First-principles data

compound, space group, system, theory, remark, result, measured
AgMn2SbTe4, I-42m, -, HSE06, not the ground state, net magnetic moment μ 1.25 μB per atom, -
B2 CuZn, -, -, PET-OMat-S (machine-learned potential), -, volume per atom 13.0 Å³/atom, volume = 12.77 Å³/atom (diffraction)
corrosive sublimate, P-3m1, -, r2SCAN+D3(BJ), doubtful: two programs disagree under rev-vdW-DF2, structural energy difference relative to the Pnma form 32.18 meV atom⁻¹, -
Ga3Ir2Mg2, C2/m, +1.2% equibiaxial strain in (001), PBEsol, -, volume per atom 16.9 Å³/atom, -
Co3Hf2Zn, P-3m1, -, r2SCAN, -, formation energy per atom -0.32 eV atom⁻¹, -
CaIn2I4, C2/m, -, PET-MAD-S 1.6 (machine-learned potential), -, bulk elastic modulus 8 GPa, -
FePt5, C2/m, +2% equibiaxial strain in (100), MEAM (force field), -, volume per atom 14.7 Å³/atom, -
CCr6Se2, C2/m, -, r2SCAN, -, volume per atom 12.4 Å³/atom, -
CuNiRh4W2, P4/nmm, -, PBEsol, -, calculated bandgap 0.00 eV, -
C16H4F6P2Se2, P-1, -, LDA, -, effective mass of electrons 4.23 m_e, -
CGe2Si, R-3m, -, rev-vdW-DF2, -, volume per atom 18.2 Å³/atom, -
Y2Nb2SiO9, C2/m, -, SevenNet-0 (machine-learned potential), -, lowest optical phonon frequency at Γ (imaginary shown as negative) 52.82 cm^-1, -
As2BIn2P, Pm, -, HSE06, -, calculated bandgap 0.00 eV, -
LaPb2Ru2Sr, P4mm, -, PET-OMAD-S (machine-learned potential), -, second-order elastic constant C11 105.8 GPa; second-order elastic constant C12 50.77 GPa; second-order elastic constant C13 26.95 GPa; second-order elastic constant C33 72.63 GPa; second-order elastic constant C44 -2.26 GPa, -
Cu3AgPd5, I-4m2, -, r2SCAN, doubtful, mean density of states in a window of roughly ±0.2 eV centred on EF 1.199 states/eV per atom, -
cubic titanium disulphide, Fd-3m, -2.4% axial strain in the [001] direction, PBEsol, -, volume per atom 18.4 Å³/atom, unstrained TiS2 (C2/m): volume = 39.12 Å³/atom (diffraction)
GdPtAl4Ge2, R-3m, -, HSE06, -, formation energy per atom -0.75 eV atom⁻¹, -
SiSn, I-4, +0.8% biaxial strain in the (001) plane, BEEF-vdW, -, effective mass of electrons 0.02 m_e, -
AsIn2P5Sb2, I-4m2, -, PBEsol, -, volume per atom 23.5 Å³/atom, -
HfZnZr4, P4/mmm, -0.75% equibiaxial strain in (100), r2SCAN, -, "mean density of states in a window of roughly ±0.2 eV centred on EF 1.220 states/eV per atom; elastic strain energy 1.083 meV atom⁻¹; average in-plane normal stress (+ tensile, − compressive) -1.123 GPa", -
carbon diselenide, Cmce, at 0.5 GPa, r2SCAN+D3(BJ), -, volume per atom 27.2 Å³/atom, -
CdGeK2SSe3, Cmm2, -, r2SCAN, doubtful, directionally averaged hole effective mass (harmonic mean) 0.866 m_e, -
HgBr2, Cmc21, at 3 GPa, r2SCAN+D3(BJ), doubtful, lattice constant b 6.864 Å; relative volume variation -16.63 %, "HgBr2 (Cmc21): a = 4.628, b = 6.802, c = 12.476 Å (diffraction, on the paper's own axes)"
Ag2AlGaSe4, I-4, -, PBEsol, -, lowest optical phonon frequency at Γ (imaginary shown as negative) 26.22 cm^-1; E_onset (α = 10 μm⁻¹) 2.074 eV; power reflection coefficient at 589 nm 31.92 %; refractive index n (λ = 589 nm) 3.517; extinction coefficient k at 589 nm 0.510; refractive index n (λ = 193 nm) 1.844, -
NbPt2, Immm, -, HISS, -, calculated bandgap 0.00 eV, -
Hf2W7, P-3m1, -, SCAN, doubtful: it includes the strain energy of another functional's geometry, formation energy per atom 0.03 eV atom⁻¹, -
Ca2Cu3Zn, R-3m, -, SevenNet-0 (machine-learned potential), without LO-TO splitting, highest optical phonon frequency at Γ 194 cm^-1, -
C8H6S2, P2_1/c, +1.5% axial strain in the [001] direction, PET-OMat-S+D3(BJ) (machine-learned potential), -, elastic strain energy 0.052 meV atom⁻¹; uniaxial stress σ (positive in tension) 0.050 GPa, -
Ge4N8PbSi, I-4, -, r2SCAN, -, directionally averaged hole effective mass (harmonic mean) 1.418 m_e; Voigt–Reuss–Hill shear modulus 85.39 GPa; modulus of elasticity (Hill average) 222.6 GPa; second-order elastic constant C11 255.3 GPa; second-order elastic constant C12 160.2 GPa, -
AsC2Hf4Pb, P-6m2, -, rMS-RPBEl, -, mean density of states in a window of roughly ±0.2 eV centred on EF 0.271 states/eV per atom, -
MgPb2S4Sn, C2/m, -, PBEsol, doubtful, static εr 74.2, -
MnPd8Pt2, C2/m, FM state, PBEsol, -, mean density of states in a window of roughly ±0.4 eV centred on EF 1.357 states/eV per atom; spin polarisation near the Fermi level 11.42 %; Voigt–Reuss–Hill shear modulus 67.91 GPa; modulus of elasticity (Hill average) 183.9 GPa; largest atomic spin magnetic moment 3.889 Bohr magnetons; Poisson's ratio (Voigt–Reuss–Hill average) 0.354, -